Calculated properties

Cs2YScO4 (P-3m1); hybrid DFT (HSE06); ρ_calc: 5.581 g/cm^3; nearest-neighbor distance averaged over all atoms: 2.453 Å; cell parameter a: 3.433 Å; lattice constant c: 13.52 Å; average of the 3 shortest interatomic distances from the O site: 2.260 Å
tetragonal Sr2Pt3LiAs4 (P-4m2); mBEEF; density of states within about 0.2 eV of the Fermi energy: 0.350 states/eV per atom
monoclinic Si3Ge4 (C2/m); DFT (r2SCAN); harmonic mean of the directional hole effective masses: 0.147 m0
trigonal Mg2Ti4CN (P-3m1); DFT (r2SCAN); enthalpy of formation: -0.80 eV atom⁻¹
orthorhombic V5Tl (Cmmm); HISS+SOC; density of states within about 0.2 eV of the Fermi energy: 0.453 states/eV per atom
GaPbIO6 (P312); hybrid DFT (HSE06); enthalpy of formation: -1.02 eV atom⁻¹
IrAuCd2In2 (P4/mmm); r2SCAN+SOC; density of states within about 0.4 eV of the Fermi energy: 0.435 states/eV per atom
tetragonal Zn2TiO4; hybrid DFT (HSE06); calculated minimum direct band gap: 4.121 eV [expt.: Zn2TiO4 (cubic inverse spinel, Fd-3m): optical gap 3.44 eV (direct Tauc plot, phase assigned within multiphase powder, diffuse reflectance Tauc plot)]
tetragonal ordered W0.5Mo0.5Ni (P4/mmm); SevenNet-l3i5 (machine-learned potential); K0: 256 GPa
triclinic Rb2K2Ag2AsP (P1), P1 order with 50% unlike pairs; DFT (r2SCAN); ρ_calc: 3.882 g/cm^3; nearest-neighbor distance averaged over all atoms: 2.949 Å; cell parameter a: 8.742 Å; lattice parameter b: 8.950 Å; lattice constant c: 9.969 Å
triclinic Sr2HfBiO6 (P-1); DFT (r2SCAN); ρ_calc: 7.468 g/cm^3; nearest-neighbor distance averaged over all atoms: 2.171 Å; cell parameter a: 5.888 Å; lattice parameter b: 5.889 Å; lattice constant c: 5.929 Å; average of the 12 shortest interatomic distances from the Sr site: 2.981 Å
C4H16Cl4FeN2 (P21/c), at 2 GPa; DFT (LDA); net magnetic moment μ: 0.15 μ_B/atom
Cu4Cd2Ge2SeSTe6 (Cm); DFT (r2SCAN); cell volume per atom: 26.7 A^3/atom
trigonal FePb2C6N6 (P-3); rVV10; cell volume per atom: 16.2 A^3/atom
trigonal Sr2TeCl2 (P-3m1), on the lattice of Ca2TeCl2; HSE06+D3(BJ); calculated energy gap: 3.55 eV
rock-salt RbF (Fm-3m), +1% uniaxial strain along [001]; vdW-DF-C09; calculated minimum direct band gap: 5.828 eV [expt.: unstrained RbF (Fm-3m): optical gap 9.5 eV (lowest absorption peak)]
monoclinic Mg2V3O8 (C2/m); MACE-MPA-0 (machine-learned potential); polycrystalline shear modulus in the Voigt-Reuss-Hill approximation: 29.13 GPa; E_VRH: 78.37 GPa; ν_VRH: 0.345; isotropic aggregate VP: 5.710 km/s; speed of sound (shear waves, polycrystal): 2.776 km/s; Debye temperature ΘD from the average sound velocity: 415.9 K
Pt3PdCo4 (P4mm), no spin; hybrid DFT (HSE06); density of states within about 0.2 eV of the Fermi energy: 0.744 states/eV per atom
SnGeSSe (P2/m); LAK (remark: doubtful: it includes the strain energy of another functional's geometry); enthalpy of formation: -0.13 eV atom⁻¹
Ca3CdO4 (Pmmm); MVS (remark: doubtful); harmonic mean of the directional hole effective masses: 1.120 m0
tetragonal LaVS4 (I4_1/a); optPBE-vdW; lowest zone-center optical phonon frequency (negative if imaginary): 44.04 cm-1
CaMgAg2Al2 (P-3m1); DFT (r2SCAN); ρ_calc: 4.420 g/cm^3; nearest-neighbor distance averaged over all atoms: 2.786 Å; cell parameter a: 4.507 Å; lattice constant c: 7.134 Å; average of the 3 shortest interatomic distances from the Ag site: 2.603 Å
orthorhombic Ba2IrCuGa4 (Amm2); SOGGA; density of states within about 0.2 eV of the Fermi energy: 0.551 states/eV per atom
tetragonal AgCdHgBSe4 (I-4), +1% uniaxial strain along [100]; DFT-PBEsol; cell volume per atom: 23.4 A^3/atom
monoclinic MoSeTe (C2/m); r2SCAN+rVV10; cell volume per atom: 23.5 A^3/atom
Hf5TaAg2 (P-4m2), +2.4% uniaxial strain along [001], other dimensions held; DFT (r2SCAN); density of states within about 0.2 eV of the Fermi energy: 0.877 states/eV per atom; ΔE vs. the undeformed cell: 8.815 meV/atom; tension-positive uniaxial stress: 5.710 GPa
cubic WCo2Al (Fm-3m); PBEsol+SOC; density of states within about 0.2 eV of the Fermi energy: 1.088 states/eV per atom; largest local spin magnetic moment μ_spin: 0.822 Bohr magnetons; magnitude of the largest atomic orbital magnetic moment: 0.065 Bohr magnetons
rhombohedral Ir3Ge4 (R-3m); MACE-MPA-0 (machine-learned potential); C44: 70.77 GPa; ν_VRH: 0.380; isotropic aggregate VP: 4.149 km/s; speed of sound (shear waves, polycrystal): 1.827 km/s; Debye temperature ΘD from the average sound velocity: 239.0 K
Li2Ta2SeS3 (P3m1); MACE-MPA-0 (machine-learned potential); K0: 67 GPa
tetragonal MnCuGa2 (P4/mmm); WC; orbital moment m_orb of the most strongly magnetic element: 0.029 Bohr magnetons
rhombohedral WSnS2Se2 (R3m); DFT (LDA) (remark: doubtful: it includes the strain energy of another functional's geometry); enthalpy of formation: -0.36 eV atom⁻¹
triclinic ordered SiS1.5Se0.5 (P-1), P-1 order with 50% unlike pairs; rev-vdW-DF2; harmonic mean of the directional hole effective masses: 1.388 m0; relative energy vs. Cm ordering: 0.082 meV/atom